Calculated properties

DD-RSH-CAM predicts that ZrGeO4 [I41/a] (-1.6% biaxial strain in the (100) plane) has a calculated lowest direct bandgap of 7.441 eV.
r²SCAN gives orthorhombic Al1 As1 Ga1 N1 [P2221] (under biaxial strain of -1% in the (010) plane) a largest Ga–ligand distance in the first coordination shell of 2.087 Å and a strain perpendicular to the (010) plane of 1.104 %.
GGA-PBEsol predicts that tetragonal Au1 Nb1 Ta1 [P4/nmm] (lattice fixed to that of TaNbPd) has a c-axis resistivity–mean free path product of 12.14 10⁻¹⁶ Ω m².
SevenNet-l3i5 (machine-learned potential) gives monoclinic Ag1 Bi2 Cu1 O4 [C2/m] a bulk modulus K of 55 GPa.
GGA-PBEsol gives monoclinic S2 Se1 Te1 Zn4 [Pm] (+0.8% strain applied along the [100] axis) a lowest zone-centre optic mode frequency (negative when imaginary) of 46.54 1/cm.
rVV10 gives trigonal Hf1 S2 Te2 Zr1 [P-3m1] an elastic modulus C33 of 44.61 GPa, an elastic modulus C44 of 10.90 GPa and a νH of 0.239.
MACE-MPA-0 (machine-learned potential) predicts that Ba5SrB2P2O6 [P-6m2] has a bulk modulus K of 46 GPa.
GGA-PBEsol predicts that rhombohedral In1 Na1 S2 [R3m] (remark: doubtful) has a conduction-band effective mass of 0.53 m_0.
PBEsol+D3(BJ) gives tetragonal Al2 As1 B1 P2 [I-4m2] a calculated lowest direct bandgap of 0.624 eV.
r²SCAN predicts that monoclinic Co1 Fe6 Ni2 Pd3 [C2/m] has a νH of 0.336, a longitudinal acoustic velocity (polycrystalline average) of 5.404 km/s, a transverse acoustic velocity vT in polycrystalline form of 2.686 km/s and a Debye characteristic temperature from elastic data of 385.8 K.
HSE gives tetragonal Cu2 Pd3 W1 [P4/mmm] a ΔHf of -0.12 eV per atom.
vdW-DF3-opt1 predicts that rhombohedral Ge1 In2 S5 Sn1 [R3m] has a ΔHf of -0.56 eV per atom.
In the lab, Te1 Zr1 (P-6m2) shows a volume of 23.68 Å³/atom (diffraction). HSE gives hexagonal Te1 Zr1 [P-6m2] an average volume per atom of 23.7 Å^3/atom.
r²SCAN gives MgHf2Rh [P4mm] (at 6 GPa) a density of states within about 0.2 eV of the Fermi energy of 0.406 states/eV per atom and an average Fermi velocity of 4.460 10⁵ m/s.
N12 predicts that tetragonal Ge1 O8 Si1 Zr2 [I-4] has a ΔHf of -2.86 eV per atom.
PET-OMAD-S+D3(BJ) (machine-learned potential) gives monoclinic Al1 As1 Ga1 In2 Sb3 [Cm] a bulk modulus K of 52 GPa.
EAM (force field) predicts that tetragonal Al1 Ni2 Pd1 [P4/mmm] (under 7.5 GPa pressure) has an average volume per atom of 12.7 Å^3/atom.
r2SCAN+rVV10 gives orthorhombic As1 F2 S2 Sb1 [Pmn21] a mh* (harmonic average over directions) of 0.988 m_0.
PET-OMAD-S (machine-learned potential) gives cubic Al1 Rh1 Ta1 Zn1 [F-43m] a ΔHf of -0.36 eV per atom.
HSE gives trigonal C1 N4 Nb3 Ta2 [P3m1] a density of states within about 0.2 eV of the Fermi energy of 0.196 states/eV per atom.
GGA-PBEsol gives tetragonal B2 La2 Ni1 Pd1 Rh4 [I4/mmm] (+1.5% strain applied along the [001] axis) an average volume per atom of 15.0 Å^3/atom.
GGA-PBEsol predicts that orthorhombic Br3 Cl1 K2 Pd1 [Amm2] (remark: doubtful) has a mean clamped-ion dielectric constant of 3.123 and a direction-averaged n(0) of 1.767.
LDA gives orthorhombic Cu2 S3 Sn1 [Imm2] a density of states within about 0.2 eV of the Fermi energy of 0.068 states/eV per atom.
PET-OMat-S (machine-learned potential) predicts that tetragonal Ag1 Pt2 Ta1 [P4/mmm] has a ΔHf of -0.38 eV per atom.